DFT results

Compound, Symmetry, Case, Theory, Remark, Result, measured
tetragonal HfNb2In, P4/mmm, -, OFR2, -, density of states within about 0.2 eV of the Fermi level 0.942 states/eV per atom, -
monoclinic cobalt phosphoselenide, P21/c, (100) in-plane biaxial strain of +1.2%, HSE06, -, volume 15.0 Å³ per atom, -
monoclinic tetrafluoroethylene, P21/c, P = 4 GPa, GW (G0W0@r2SCAN), -, calculated band gap 9.28 eV, -
rhombohedral InGaAl5N7, R3m, -, PET-OMAD-S (machine-learned potential), -, shear modulus (Hill average) 98.18 GPa; Young's modulus (Hill average) 249.4 GPa; elastic constant C11 335.6 GPa; elastic constant C12 114.2 GPa; elastic constant C13 85.22 GPa; elastic constant C33 389.7 GPa, -
monoclinic YLuSi2O7, C2, -, LMBJ, -, calculated smallest direct gap 7.354 eV, -
triclinic C14H4S12, P-1, P = 6 GPa, r2SCAN+rVV10, -, volume 12.2 Å³ per atom, "C14H4S12 (P-1) at ambient pressure: volume = 15.67 Å³/atom (292 K, diffraction)"
trigonal Au3CoIn2, P3m1, -, HSE06, -, net magnetic moment 0.30 μB per atom, -
Ba6Bi3O2, I4/mmm, -, BEEF-vdW, -, density of states within about 0.4 eV of the Fermi level 0.727 states/eV per atom, -
orthorhombic LaMnGe, Pmmn, parallel magnetic moments, AM05, -, volume 20.5 Å³ per atom, -
hexagonal tungsten carbide, -, -, LDA, -, formation energy -0.29 eV per atom, "formation enthalpy = -41 kJ/mol (simple hexagonal metal sublattice, 298 K)"
Ca3Ag2Sn2As4, P-3m1, -, r2SCAN+rVV10, -, density 5.223 g/cm³; mean distance to the nearest neighbour 2.791 Å; lattice constant a 4.328 Å; lattice constant c 17.11 Å; mean distance from the As site to its first shell of neighbours 2.803 Å, -
Pd2MnGa, Fm-3m, on the lattice of Co2MnGa, r2SCAN-L, -, density of states within about 0.2 eV of the Fermi level 0.438 states/eV per atom; mean Fermi velocity 6.056 10⁵ m/s; spin polarisation near the Fermi level -23.93 %; largest spin moment on one atom 3.512 μB, -
trigonal InSiTe3, P-31m, -, LDA, -, calculated band gap 0.28 eV, -
Na2Li2RhO4, C2/m, -, HSE06, -, net magnetic moment 0.11 μB per atom, -
Ti3ZrBi2P2, P-6m2, at 2.5 GPa, HSE06, -, density of states within about 0.4 eV of the Fermi level 0.347 states/eV per atom, -
rhombohedral ScInGaAlO6, R3, -, PBEsol, -, formation energy -2.51 eV per atom, -
tetragonal NpOI, P4/nmm, -, r2SCAN+SOC, -, "largest spin moment on one atom 3.799 μB; largest orbital moment on one atom, in size 2.668 μB", -
monoclinic vanadium(III) fluoride, C2/m, -, r2SCAN+D3(BJ), -, largest spin moment on one atom 1.634 μB, -
tetragonal UNi2Ge2, I4/mmm, (100) in-plane biaxial strain of +2%, PET-OMat-S (machine-learned potential), -, "energy relative to the unstrained cell 6.436 meV/atom; mean in-plane stress, positive in tension 3.175 GPa", -
cubic Ba2FePbO6, Fm-3m, P = 9 GPa, r2SCAN, not the ground state, calculated band gap 0.00 eV, -
cubic Cr3Ni, Pm-3n, (001) in-plane biaxial strain of +1%, PET-OMat-S (machine-learned potential), -, volume 11.5 Å³ per atom, -
Li2CoCrO4, C2/m, "+1.5% uniaxial strain along [001], other dimensions held", HSE06, -, net magnetic moment 0.00 μB per atom, -
hexagonal MnNiSi, P63/mmc, -, PBEsol+DMFT, -, largest lasting moment of a d shell in the paramagnet 2.284 μB; largest instantaneous moment of a d shell 2.802 μB, -
monoclinic Ni3Ag2Cu2, C2/m, same cell size and shape as Pd3Ag2Cu2, HSE06, -, density of states within about 0.2 eV of the Fermi level 0.267 states/eV per atom; spin polarisation near the Fermi level -10.62 %; largest spin moment on one atom 1.041 μB, -